Calculated properties

trigonal Cd₂SSe in P3m1 (-1.2% biaxial strain in the (0001) plane) was studied in PBE+D3(BJ), where its average volume per atom equals 26 A^3/atom.
cubic NbN in Fm3̄m was studied in WC, where its average volume per atom equals 10 A^3/atom. As measured, it has a volume of 10.57 Å³/atom (diffraction).